alpha-Zn3P2: calculated and measured properties

Young's modulus: calculated: r2SCAN+rVV10 101 GPa; r²SCAN 100 GPa | lab: 76.4 GPa (polycrystal, ultrasonic wave velocities); 98 GPa (polycrystal, ultrasonic wave velocities)
Volume: calculated: revPBE 19.34 Å³/atom; PET-OMat (a learned potential that was trained on PBE), at its own relaxed structure and not DFT's 18.84 Å³/atom; PBEsol 17.89 Å³/atom; PBE 18.84 Å³/atom; PET-OMat-S+D3(BJ) (machine-learned potential) 17.97 Å³/atom; MACE-MPA-0 (machine-learned potential) 18.96 Å³/atom; LDA 17.3 Å³/atom; optB86b-vdW 18.45 Å³/atom; r2SCAN+D3 17.91 Å³/atom; PET-MAD (a learned potential that was trained on r2SCAN), at its own relaxed structure and not DFT's 18.22 Å³/atom; r²SCAN 18.27 Å³/atom; BLYP 20.45 Å³/atom; PBE0 18.63 Å³/atom; HSEsol 18.06 Å³/atom | lab: 18.59 Å³/atom (diffraction)
Transverse speed of sound: calculated: LAK 2.99 km/s; r2SCAN+D3 2.91 km/s; PBE 2.72 km/s; r2SCAN+rVV10 2.88 km/s; SCAN 2.88 km/s; BEEF-vdW 2.68 km/s; AM05 2.74 km/s; optB88-vdW 2.56 km/s; r²SCAN 2.9 km/s; r2SCAN+D4 2.91 km/s; RPBE 2.74 km/s; revPBE 2.74 km/s | lab: 2501 m/s, or 2.501 km/s (polycrystal, ultrasonic)
Lattice constant a: calculated: LDA 7.889 Å; revPBE 8.183 Å; HSEsol 8.005 Å; PBE+D3 7.99 Å; PBE 8.121 Å; r2SCAN+rVV10 7.998 Å; PBEsol 7.986 Å; rev-vdW-DF2 8.082 Å; revTPSS 8.007 Å; PBE0 8.087 Å; HSE06+D3 7.966 Å; r²SCAN 8.034 Å; vdW-DF3-opt2 8.069 Å; B3LYP 8.24 Å | lab: 8.097 Å (tetragonal); 8.1 Å (tetragonal)
Band gap: calculated: r²SCAN 0.68 eV; PBEsol+D3(BJ) 0.24 eV; PBE0@PBE 1.68 eV; HLE17, on the r2SCAN structure 1.01 eV; GLLB-SC, on the r2SCAN structure 0.64 eV; LC-ωPBE, on the r2SCAN structure 5.41 eV; an optimally tuned hybrid with spin-orbit coupling, on the r2SCAN structure 1.18 eV; r2SCAN+D3 0.68 eV; BEEF-vdW 0.42 eV; mBJ 1.31 eV; r2SCAN0, on the r2SCAN structure 2.05 eV; PBE0 1.78 eV; GW (G0W0@r2SCAN) 0.99 eV; G0W0@PBE, on the r2SCAN structure 0.99 eV | lab: 1.5 eV (300 K, direct); 1.51 eV (300 K)
Debye temperature: calculated: SCAN 363 K; LAK 370 K; r2SCAN+D3 367 K; r2SCAN0 380 K; revPBE 337 K; AM05 346 K; PBE0 364 K; r2SCAN+rVV10 363 K; r2SCAN+D4 366 K; HSE06 362 K; PBE 338 K; RPBE 336 K; r²SCAN 363 K; BEEF-vdW 329 K | lab: 284 K (300 K); 320 K (tetragonal)
Density: calculated: r²SCAN 4.69 g/cm³; PBE 4.547 g/cm³; HSE06 4.58 g/cm³; PBEsol 4.791 g/cm³; r2SCAN+rVV10 4.75 g/cm³ | lab: 4.55 g/cm³ (tetragonal D5_9 type); 4.54 g/cm³ (tetragonal, calculated from unit cell); 4.485 g/cm³ (300 K, pycnometry)
Lattice constant c: calculated: r2SCAN+D4 11.28 Å; optB86b-vdW 11.34 Å; revPBE+D3 11.18 Å; vdW-DF2 12.11 Å; LAK 11.48 Å; PBE0 11.4 Å; LDA 11.12 Å; PBE 11.43 Å; r²SCAN 11.32 Å; HSE06 11.4 Å; optB88-vdW 11.46 Å; SCAN 11.28 Å; PBEsol 11.22 Å; r2SCAN+rVV10 11.29 Å | lab: 11.45 Å (tetragonal); 11.47 Å (Zn3P2 type)
Longitudinal speed of sound: calculated: r2SCAN+D4 5.23 km/s; PBE 4.9 km/s; revPBE 4.83 km/s; RPBE 4.8 km/s; optB88-vdW 4.78 km/s; BEEF-vdW 4.69 km/s; AM05 5.1 km/s; r2SCAN+D3 5.25 km/s; LAK 5.29 km/s; SCAN 5.24 km/s; r²SCAN 5.19 km/s; r2SCAN+rVV10 5.22 km/s | lab: 5181 m/s, or 5.181 km/s (polycrystal, ultrasonic); 5290 m/s, or 5.29 km/s (polycrystal, ultrasonic)
Highest zone-center phonon (calculated without LO-TO splitting): calculated: PBE 342.5 cm⁻¹; r²SCAN 357 cm⁻¹; PET-OMat-S (machine-learned potential) 337.9 cm⁻¹ | lab: 363 cm⁻¹ (single crystal, 295 K, polarised Raman scattering); 362 cm⁻¹ (Raman scattering)